DFT results

With HSE06, we obtain for the BiBrMgS2(100) surface in C2/m (18.9 Å thick film) a calculated bandgap of 2.08 eV.

With HSE06, we obtain for the Ni3Si4Ti2(11-20) surface in P-3m1 (7.6 Å thick film) a calculated bandgap of 0.00 eV.

With HSE06, we obtain for the (110) surface of ScTi4Ir5 in P4/mmm (8.3 Å film) a calculated bandgap of 0.00 eV.

Calculations on a 2D sheet of InSSb in C2/m (4 monolayers) with HSEsol yield a calculated bandgap of 1.60 eV.

With evGW0@r²SCAN, we obtain for MgZn3S2Se2 in Pm a calculated bandgap of 3.47 eV.

With HSE06, we obtain for FrGaP in Immm (remark: doubtful) a calculated bandgap of 0.31 eV.

Calculations on the Mo3TaTi2(11-20) surface in P3m1 (9.1 Å thick film) with HSEsol yield a calculated bandgap of 0.00 eV.

With HSEsol, we obtain for Ba4CuIrZn2 in P-6m2 a calculated bandgap of 0.00 eV.

With HSE06, we obtain for the C2MoV(10-10) surface in P-3m1 (12.4 Å thick film) a calculated bandgap of 0.00 eV.

With r2SCAN, we obtain for the (100) surface of Au4In2SnSb in I4/mmm (14.0 Å film) a calculated bandgap of 0.00 eV.

With r²SCAN+rVV10, we obtain for the As2K3Na2Rb(11-20) surface in P3m1 (8.0 Å thick film) a calculated bandgap of 0.15 eV.

Calculations on Cd4MgO8Zn3 in P1 with r2SCAN yield a calculated bandgap of 0.66 eV.

With rev-vdW-DF2, we obtain for PbTe3 in P4/nmm a calculated bandgap of 0.00 eV.

Calculations on the (010) surface of Pt2GeSi2 in P21/m (5.4 Å film) with PBEsol yield a calculated bandgap of 0.00 eV.

Calculations on Ag3Al4 in R-3m with r2SCAN yield a calculated bandgap of 0.00 eV.

Calculations on simple cubic Po with HSE06 yield a calculated bandgap of 0.00 eV. Experiment gives it a band gap of 0 eV (metallic, no gap).

With HSEsol, we obtain for the Co2NiPd2(110) surface in I4mm (5.5 Å thick film) a calculated bandgap of 0.00 eV.

Calculations on the AgPt8(0001) surface in P-31m (6.8 Å thick film) with PBEsol yield a calculated bandgap of 0.00 eV.

Calculations on the CuNbSn(010) surface in Pnma (3.9 Å thick film) with HSEsol+SOC yield a calculated bandgap of 0.00 eV.

With HSE06, we obtain for the Bi2SSe2(100) surface in Pnma (11.5 Å thick film) a calculated bandgap of 1.64 eV.

Calculations on CoCu2RuTi4 in P4mm with HSE06 yield a calculated bandgap of 0.00 eV.

With HISS, we obtain for the BaF4H2O2Te(100) surface in Pmn2_1 (12.3 Å thick film) a calculated bandgap of 7.04 eV. Measurements on bulk BaF4H2O2Te (Pmn21) find an optical gap of 5.9 eV.

With HSE06, we obtain for the AgCu5Zn4(101) surface in P4/mmm (5.7 Å thick film) a calculated bandgap of 0.00 eV.

Calculations on the PtRh3(100) surface in I4/mmm (9.5 Å thick film) with r2SCAN yield a calculated bandgap of 0.00 eV.

Calculations on Ta2W5 in R-3m with HSE06 yield a calculated bandgap of 0.00 eV.

With vdW-DF2, we obtain for GeMoNb2Si in Pmc2_1 a calculated bandgap of 0.00 eV.

With PBEsol, we obtain for the perovskite O3RuY(001) surface (5.1 Å thick film) a calculated bandgap of 0.00 eV. Experiment gives bulk O3RuY (Pnma) a band gap of 0.07 eV (temperature dependence of resistivity).

Calculations on the (010) surface of BiAsS3 in Pnma (7.5 Å film) with HISS yield a calculated bandgap of 2.08 eV.

Calculations on the (10-10) surface of Mo2GaC MAX phase in P63/mmc (10.5 Å film) with HSE06 yield a calculated bandgap of 0.00 eV. In experiments on bulk Mo2GaC (MAX phase, P63/mmc), the band gap is 0 eV (a metal, no gap).

With HSE06, we obtain for a (10-10)-cut slab of BaInRh2 (thickness: approx. 12 Å, indexing: ordered cell, substitution: Ir for outermost Rh) a calculated bandgap of 0.00 eV.

With HSEsol, we obtain for the GdRbTe4(100) surface in P4/nbm (10.1 Å thick film) a calculated bandgap of 1.46 eV.

Calculations on LaO8RuSr3Zn in Amm2 with r2SCAN yield a calculated bandgap of 1.25 eV.